Simulation summary

We ran rev-vdW-DF2 on a Ga_Si center (site 5 of 5) in HfCo2NiSi5 in P3m1, #156 (1 in 20) (remark: doubtful: it includes the strain energy of another functional's geometry) and found that its substitutional energy is 0.2 eV.
We ran DFT (PBEsol) on the (110) surface of FePt5 in P4/mmm (5.8 Å film) and found that its D(E) averaged from about 0.2 eV below to about 0.2 eV above E_F is 1.357 states/eV per atom, its electron spin polarization in an energy window around E_F is -5.89 % and its largest single-site spin moment (m_max) is 3.221 μ_B.
When an O_S center in CaAg2GaS4 in I-42m, #121 (1 in 16) is calculated with r²SCAN+D3(BJ), the D(E) averaged from about 0.4 eV below to about 0.4 eV above E_F is 0.226 states/eV per atom.
We ran r²SCAN+D3(BJ) on AlTaSe3S in C2/m, #12 (remark: doubtful: the cell and its end members may not have kept one structure) and found that its formation energy referenced to the P2/m phases of AlTaS4 and AlTaSe4 is 2.117 meV/atom.
We ran DFT (PBEsol) on the (001) surface of NaMoF6 in Fm-3m, #225 (8.4 Å film) and found that its VBM depth below vacuum is 5.3 eV.
We ran r2SCAN meta-GGA on Bi3SbTe6 in P21/m, #11 and found that its m_e* is 0.19 mₑ.
We ran r2SCAN meta-GGA on a Bi_S center (site 3 of 3) in ordered ZnS0.6Te0.4 in R3m, #160 (1 in 12) (remark: doubtful: the moment doesn't fit the electron count, so bands are partly filled on this k-mesh) and found that its net μ_spin per cell is 0.556 μ_B and its largest single-site spin moment (m_max) is 0.108 μ_B.
We ran optB88-vdW on Hf3Pb in Pm-3m, #221 and found that its D(E) averaged from about 0.4 eV below to about 0.4 eV above E_F is 1.020 states/eV per atom, its Hill-averaged shear modulus G_H is 41.76 GPa, its Young's modulus (Voigt–Reuss–Hill average) is 110.3 GPa, its c11 is 130.4 GPa, its c12 is 88.63 GPa and its c44 is 66.19 GPa.
We ran DFT-LDA on a neutral H_i center in Rb2Pt3S4 in Fmmm, #69 (36-atom cell) (remark: doubtful: the moment doesn't fit the electron count, so bands are partly filled on this k-mesh) and found that its net μ_spin per cell is 0.520 μ_B and its largest single-site spin moment (m_max) is 0.171 μ_B.
We ran HSE06 hybrid DFT on the (010) surface of Na3Sr2CaSb2Bi in Amm2, #38 (7.0 Å film) and found that its E_vac − E_CBM is 2.5 eV.
We ran r²SCAN+D3(BJ)-ATM on the (100) surface of SrTeO4 in Pbcn (8.4 Å film) and found that its E_vac − E_CBM is 4.7 eV.
When 2H-tantalum disulfide in P63/mmc, #194 is calculated with optB86b-vdW (remark: doubtful: the cell's symmetry or starting geometry may have kept it from a lower structure), the D(E) averaged from about 0.4 eV below to about 0.4 eV above E_F is 0.638 states/eV per atom.
We ran r²SCANh on a neutral Cd_Zn center (site 1 of 2) in ordered Cd0.5Zn0.5Se in R3m, #160 (32-atom cell) and found that its calculated largest energy gap near the Fermi level is 1.756 eV and its calculated energy of the lowest unoccupied state relative to the highest occupied state is 1.756 eV. Experiment gives undoped Cd0.5Zn0.5Se (alloy, F-43m) a band gap of 2.1 eV (experimental value quoted from Adachi's 2009 compilation).
When the (100) surface of Ir8Cu in I4/mmm, #139 (8.1 Å film) is calculated with r²SCAN+SOC (remark: doubtful: it includes the strain energy of another functional's geometry), the γ_surf is 3.0 J/m^2.
When a Lu_Gd center in GdLa3O in Cmmm, #65 (1 in 6) is calculated with HSE06 hybrid DFT (remark: doubtful: it includes the strain energy of another functional's geometry), the substitutional energy is -0.1 eV.
When Sb substituting for Al in chalcopyrite CuAlS2 in I-42d (1 in 8) is calculated with TM (remark: doubtful: it includes the strain energy of another functional's geometry), the substitutional energy is 3.5 eV.